Computed values

| compound | space group | case | theory | remark | top optical phonon [cm-1] | measured |
|---|---|---|---|---|---|---|
| MgPb2ZnTe4 | Pmm2 | - | DFT (PBEsol) | without LO-TO splitting | 231 | - |
| CdPd5 | C2/m | - | PET-OMat-S (machine-learned potential) | without LO-TO splitting | 199 | - |
| InNi3Ag | P-1 | - | PET-OMat-S (machine-learned potential) | without LO-TO splitting | 315 | - |
| Al4GaN2As3 | I-4m2 | - | DFT (PBEsol) | without LO-TO splitting | 513 | - |
| Pb5SSe3Te | R3m | - | PET-OMat-S (machine-learned potential) | without LO-TO splitting | 193 | - |
| C12H4I4O2S4 | P-1 | at a pressure of 4.5 GPa | PET-MAD-S 1.6+D3(BJ) (machine-learned potential) | without LO-TO splitting | 3243 | - |
| Pb3BeS4 | I-42m | - | PET-OMAD-S (machine-learned potential) | without LO-TO splitting | 420 | - |
| beta-InSe | - | - | optPBE-vdW | without LO-TO splitting | 213 | highest zone-centre phonon 227 cm⁻¹ (micro-Raman at room temperature) |
| AlIn4AsSb4 | R3m | - | PET-OMat-S (machine-learned potential) | without LO-TO splitting | 290 | - |
| CdMg3F8 | Cmmm | +3% equibiaxial strain in (100), other strain components zero | DFT (PBEsol) | without LO-TO splitting | 462 | - |
| Zr2Co2Sn | P4/mbm | - | MACE-MPA-0 (machine-learned potential) | without LO-TO splitting | 198 | - |
| TaCrIrNi | Pmmm | - | PET-OMat-S (machine-learned potential) | without LO-TO splitting | 254 | - |
| RuCoMn3Ge3 | P6322 | - | MACE-MPA-0 (machine-learned potential) | without LO-TO splitting | 312 | - |
| HfAgCuAl | F-43m | - | PET-OMat-S (machine-learned potential) | without LO-TO splitting | 223 | - |
| NiRu4Al5 | P3m1 | - | PET-OMat-S (machine-learned potential) | without LO-TO splitting | 358 | - |
| Sr4N2FCl | R-3m | - | PET-MAD-S 1.6 (machine-learned potential) | without LO-TO splitting | 466 | - |
| Au2InGaS4 | I-42m | - | DFT (PBEsol) | without LO-TO splitting | 337 | - |
| ZnCaOTe | P63mc | - | MACE-MPA-0 (machine-learned potential) | without LO-TO splitting | 553 | - |
| AgTa2 | Fmmm | - | DFT (PBEsol) | without LO-TO splitting | 176 | - |
| Cu2AlYO2Se2 | P4mm | - | MACE-MPA-0 (machine-learned potential) | without LO-TO splitting | 593 | - |
| Zn4CuO5 | Immm | - | MACE-MPA-0 (machine-learned potential) | without LO-TO splitting | 462 | - |
| Al3Ni2Ru | P4/mmm | - | DFT (PBEsol) | without LO-TO splitting | 378 | - |
| Co3NP | Cmcm | - | DFT (PBEsol) | without LO-TO splitting | 851 | - |
| TlHgCuTe3 | Cm | - | MACE-MPA-0 (machine-learned potential) | without LO-TO splitting | 154 | - |
| GaIn3As3Sb | Cm | - | PET-MAD-S 1.6+D3(BJ) (machine-learned potential) | without LO-TO splitting | 230 | - |
| BaY2S2 | I4/mmm | - | SevenNet-l3i5 (machine-learned potential) | doubtful: it relaxed to a cell whose proportions differ from the given one's by over 8%; without LO-TO splitting | 311 | - |
| AlInAs2 | P3m1 | -3% equibiaxial strain in (11-20), other strain components zero | DFT (PBEsol) | without LO-TO splitting | 369 | - |
| YbLiTe2 | R-3m | - | DFT (PBEsol) | without LO-TO splitting | 217 | - |
| Cu9IrAg2Ni3 | Cm | - | PET-OMat-S (machine-learned potential) | without LO-TO splitting | 258 | - |
| SnPd4Sb | P4mm | - | SevenNet-l3i5 (machine-learned potential) | without LO-TO splitting | 190 | - |
| Hg3Pb2S4Se | Imm2 | - | MACE-MPA-0 (machine-learned potential) | without LO-TO splitting | 225 | - |
| Ba4SbTe2Cl | I4/mmm | - | PET-MAD-S 1.6+D3(BJ) (machine-learned potential) | without LO-TO splitting | 122 | - |